We ran Tersoff (force field) on cubic Si (Ia-3, #206) and found that its cell volume per atom is 18.3 Å^3/atom. In the lab, it shows a volume of 18.26 Å³/atom (diffraction).
When hexagonal PtCu (P6_3/mmc, #194) (on the lattice of CoCu) is calculated with PBEsol, the nearest-neighbor distance averaged over all atoms is 2.455 Å and the Pt-site bond length averaged over the 12 nearest neighbours is 2.485 Å.
When C40 TaSi2 (+3% uniaxial strain along [1-100]) is calculated with r2SCAN, the computed band-gap energy is 0.00 eV. Experiment gives unstrained TaSi2 (P6222) a band gap of 0 eV (a metal, no gap).
When TiWCo4 (F-43m) (-1% uniaxial strain along [110]) is calculated with MACE-MPA-0 (machine-learned potential), the strain-induced change in total energy is 0.860 meV/atom and the uniaxial stress (tension positive) is -2.255 GPa.
We ran PBEsol on tetragonal ordered Mg0.5Cd0.25Zn0.25O (P4mm, #99) and found that its computed minimum direct band gap is 1.692 eV.
When monoclinic TaMnPb2Si2 (C2/m, #12) is calculated with SCAN, the near-Fermi-level density of states (DOS, window half-width ≈ 0.2 eV) is 0.493 states/eV per atom, the spin polarization ratio near the Fermi energy is -25.13 % and the largest local magnetic moment (spin contribution) is 3.944 μ_B.
We ran PBEsol on orthorhombic ordered Hf0.25Zr0.75Se2 (Amm2, #38) and found that its cell volume per atom is 23.2 Å^3/atom.
We ran PBE on hexagonal RbAlSiO4 (P6_3, #173) (-1.5% uniaxial strain along [11-20]) and found that its mean lateral strain ε_lat is 0.278 %.
We ran PET-OMat-S (machine-learned potential) on monoclinic Sn2Si4C3Ge3 (Cm, #8) and found that its modulus of rigidity (Hill average) is 51.56 GPa, its E_VRH is 131.0 GPa, its ν (Hill average) is 0.270, its Vickers hardness HV from an empirical formula is 7.785 GPa, its longitudinal sound velocity vl (polycrystalline) is 5.842 km s⁻¹ and its polycrystalline transverse sound velocity is 3.279 km s⁻¹.
We ran RPBE on tetragonal ordered GeZr0.5Ti0.5O4 (P-42m, #111) and found that its computed band-gap energy is 1.47 eV.
We ran vdW-DF2 on orthorhombic ordered Zr0.5Ti0.5Si2 (F222, #22) and found that its cell volume per atom is 16.7 Å^3/atom.
We ran PET-OMAD-S+D3(BJ) (machine-learned potential) on hexagonal ordered W0.25Mo0.75S2 (P-6m2, #187) (+1.5% uniaxial strain along [11-20], other dimensions held) and found that its strain-induced change in total energy is 2.768 meV/atom and its uniaxial stress (tension positive) is 3.563 GPa.
When FeB-type TiSi (+1% uniaxial strain along [001]) is calculated with MACE-MPA-0 (machine-learned potential), the strain-induced change in total energy is 1.047 meV/atom and the uniaxial stress (tension positive) is 2.307 GPa.
When Ni (at 3 GPa) is calculated with PBE, the near-Fermi-level density of states (DOS, window half-width ≈ 0.2 eV) is 1.666 states/eV per atom, the Fermi-surface average of vF is 2.796 10⁵ m/s, the spin polarization ratio near the Fermi energy is -79.33 %, the largest local magnetic moment (spin contribution) is 0.622 μ_B, the Drude ħω_p (rms average over x, y and z) is 7.025 eV and the ρ × λ (directional average) is 4.130 10⁻¹⁶ Ω m². In experiments on Ni (Fm-3m), the product of resistivity and mean free path is 18.3 10⁻¹⁶ Ω m² (film, 295 K, by Fuchs' model, Fuchs-Sondheimer fit of resistivity against thickness). In experiments on Ni (Fm-3m) at ambient pressure, the ordered moment is 0.6 μB (for Ni, reduced to saturation at 0 K) and the plasma energy is 4.9 eV.
When cubic AuMnSb (F-43m, #216) is calculated with PET-OMat-S (machine-learned potential) (remark: not the ground state; without LO-TO splitting), the ω_max(Γ) is 131 cm-1.
We ran SevenNet-l3i5 (machine-learned potential) on Li2FeNi3O8 (R-3m) (+0.75% biaxial strain in the (0001) plane) and found that its cell volume per atom is 10.0 Å^3/atom.
When hexagonal ZrC (P6_3/mmc, #194) (started as NiAs type) is calculated with rSCAN, the ΔEf is -0.50 eV per atom. Experiment gives ZrC (Fm-3m) a formation enthalpy of -48.5 kcal/mol, or -1.05 eV/atom (298 K).
We ran PBEsol on monoclinic AuCo2BiO4 (C2/m, #12) and found that its computed band-gap energy is 0.00 eV.
When rhombohedral ordered Si2.5Ge0.5C2 (R3m, #160) (at 5 GPa) is calculated with LDA, the cell volume per atom is 11.7 Å^3/atom.
When ZnO is calculated with vdW-DF-C09, the computed minimum direct band gap is 0.925 eV. Measurements on it find a band gap of 3.3 eV (adamantine, 300 K).
We ran AM05 on monoclinic ZrCS (C2/m, #12) (-2% biaxial strain in the (001) plane) and found that its near-Fermi-level density of states (DOS, window half-width ≈ 0.2 eV) is 0.303 states/eV per atom.
We ran PBE on tetragonal K2PbSnBr6 (P4/mmm, #123) (at 2 GPa) and found that its relative volume change is -8.250 %.
We ran PBEsol on a free-standing 2D crystal of HfPtS2Te2 (+3% uniaxial strain in its plane, at right angles to a shortest lattice vector) (remark: doubtful) and found that its near-Fermi-level density of states (DOS, window half-width ≈ 0.2 eV) is 0.233 states/eV per atom.
When Mo2HfCN2 (I4/mmm) is calculated with AM05, the near-Fermi-level density of states (DOS, window half-width ≈ 0.2 eV) is 0.570 states/eV per atom.